First-principles data

r2SCAN, intrinsic part, bands filled at 300 K run on Ir3LuTe2 (space group P-3m1, No. 164) finished: spin Hall conductivity (r2SCAN) = 800 ħ/e S/cm, r²SCAN intrinsic SHC for a spin current polarized along its flow direction = 321 ħ/e S/cm
r2SCAN meta-GGA run on Ga12CdCs4Sb6P4 (space group R-3, No. 148) finished: mean atomic volume = 26.5 Å³ per atom
r2SCAN meta-GGA run on Zn2CdBeP4 (space group P2_1, No. 4) finished: bulk modulus B = 83 GPa
r2SCAN meta-GGA run on Nb2LaBaO3N3 (space group Pmc2_1, No. 26), (2 1 0)-oriented surface finished: ionisation energy = 5.44 eV
r2SCAN meta-GGA run on Pd5ScAs (space group P4/mmm, No. 123), (0 0 1)-oriented surface finished: electron work function = 5.15 eV
r2SCAN+rVV10 run on ordered Mg0.5Zn0.5GeAs2 (space group P222_1, No. 17) finished: formation enthalpy = 0.06 eV per atom
G0W0@r2SCAN, before the exciton run on 2H-aluminum phosphide finished: calculated G0W0 band gap without excitonic effects = 3.04 eV
Boltzmann equation in r2SCAN+U run on cuprous chromite (CuCrO2) (space group P6_3/mmc, No. 194), temperature: 300, grain: 1000 (remark: without scattering by spins) finished: κl,avg (300 K, phonon BTE, r2SCAN+U) = 69.20 W/(m·K), lowest directional κL at room temperature (r2SCAN+U, phonon BTE) = 63.89 W/(m·K), lattice thermal conductivity anisotropy κ_max/κ_min at room temperature (r2SCAN+U, BTE) = 1.25, average lattice thermal conductivity at room temperature for a grain size of 1000 nm (BTE, r2SCAN+U) = 50.24 W/(m·K) [experiment: CuCrO2 (R-3m): thermal conductivity 5.5 W/(m K) (polycrystal, 300 K)]
r2SCAN+rVV10 run on Ta2SiTe4 (space group P-1, No. 2), temperature: 300 finished: c-axis κ_lat at room temperature from first-principles Boltzmann transport (r²SCAN) = 19.90 W/(m·K)
r2SCAN meta-GGA run on ordered MnCo2Ge0.5Si0.5 (space group R-3m, No. 166) finished: highest magnetic moment on any atom = 3.11 μB, volume magnetization μ0M = 1.30 T, absolute spin polarisation at the Fermi level = 97 %, energy of the lowest non-ferromagnetic order relative to the ferromagnetic state = 167 meV per magnetic atom
HSE06 hybrid DFT run on LiHgTiNbO6 (space group Pc) finished: calculated smallest direct gap = 3.49 eV, calculated band gap with SOC = 3.45 eV, density = 6.53 g cm⁻³, energy relative to competing phases = 87 meV per atom
Boltzmann equation in r2SCAN, with V's mass set to 181 run on sulvanite-type copper vanadium telluride (space group P-43m, No. 215), temperature: 300, mass of: V, mass: 181.0 finished: average lattice thermal conductivity at room temperature (BTE, r2SCAN) with the atomic mass of one element changed = 5.79 W/(m·K), lattice thermal conductivity along the most conductive direction at room temperature (BTE, r2SCAN, atomic mass of one element changed) = 5.79 W/(m·K), smallest principal component of the lattice thermal conductivity tensor at room temperature from the Boltzmann transport equation with r²SCAN and a modified mass for one element = 5.79 W/(m·K), ratio of maximum to minimum directional lattice thermal conductivity at room temperature from the Boltzmann transport equation with r2SCAN and an altered atomic mass for one element = 1.00, r2SCAN BTE isotope-pure κph at room temperature, averaged over directions, with one element assigned a different mass = 5.86 W/(m·K), mean phonon Γ/ω at room temperature (r2SCAN BTE, atomic mass of one species altered) = 1.11 %
r2SCAN meta-GGA run on Re2W5Ti (space group R-3m, No. 166) finished: width of the hyperbolic energy window = 0.00 eV, C* = 2, color coordinate L* = 77, color coordinate a* = 2, CIELAB b* = 0.0, smallest principal value of ħω_p = 5.23 eV
DFT (PBEsol) run on SnPdTi (space group P-4m2, No. 115) finished: density = 7.88 g cm⁻³, energy relative to competing phases = 38 meV per atom
G0W0@r2SCAN (with r2SCAN's spin-orbit coupling added) run on SrHfB2O6 (space group R-3, No. 148) finished: calculated Eg^dir (G0W0+SOC) = 8.27 eV, lowest direct bandgap relative to the fundamental bandgap (one-shot GW with spin-orbit interaction) = 0.10 eV
r2SCAN meta-GGA run on ErNaCs2F6 double perovskite, (1 0 0)-oriented surface (remark: 4f levels left out) finished: ionisation energy = 6.95 eV
r2SCAN+rVV10 run on Sn2CdO5 (space group C2/c, No. 15) finished: shear modulus G = 61 GPa, Young's modulus (Y) = 163 GPa
r2SCAN+rVV10 run on AgInSiSe4 (space group I-4) finished: formation enthalpy = -0.52 eV per atom
r2SCAN meta-GGA run on ordered Ba0.5Ca0.5Si2 (space group I-4m2, No. 119) finished: bulk modulus B = 57 GPa
GW (G0W0@r2SCAN) run on HfMgN2 (space group R-3m, No. 166), start: r²SCAN finished: calculated band gap = 2.34 eV
r2SCAN meta-GGA run on Sc6SbO12 (space group R-3, No. 148) finished: mean atomic volume = 11.4 Å³ per atom
r2SCAN meta-GGA run on Nd2LaCaTe4 (space group P4/mmm, No. 123) finished: width of the hyperbolic energy window = 0.00 eV, C* = 26, color coordinate L* = 38, color coordinate a* = 20, CIELAB b* = -17, smallest principal value of ħω_p = 4.61 eV
r2SCAN+rVV10 run on YGaH2 (space group Cmcm) finished: net magnetic moment μ = 0.00 μB per atom
r2SCAN meta-GGA run on Rh2TeO6 (space group P4_2/mnm, No. 136) finished: net magnetic moment μ = 0.00 μB per atom
r2SCAN+rVV10 run on ordered Hg2GaTe3I0.5Br0.5 (space group Cm, No. 8) finished: calculated band gap = 0.63 eV
r2SCAN+rVV10 run on Pt2IrNi2 (space group C2/m, No. 12) finished: bulk modulus B = 267 GPa
r2SCAN+U run on FeAuO2 (space group R-3m) finished: net magnetic moment μ = 0.00 μB per atom
r2SCAN+rVV10 run on chalcopyrite cadmium tin arsenide, (3 1 2)-oriented surface finished: surface formation energy = 0.79 J/m2
r2SCAN+U run on MnNiTl2O6 (space group R3, No. 146) finished: density = 9.18 g cm⁻³, energy relative to competing phases = 38 meV per atom
r2SCAN+U run on VRh11O18 (space group P3, No. 143) finished: density = 7.72 g cm⁻³, energy relative to competing phases = 19 meV per atom
a fit to the RPA's screening (on r2SCAN's bands) run on Al6Mg5O14 (space group P-1, No. 2) finished: range-separation parameter μ = 1.45 Å⁻¹
r2SCAN meta-GGA run on InYN2 (space group R-3m, No. 166) finished: density = 7.08 g cm⁻³, energy relative to competing phases = 80 meV per atom, E_coh = 4.97 eV per atom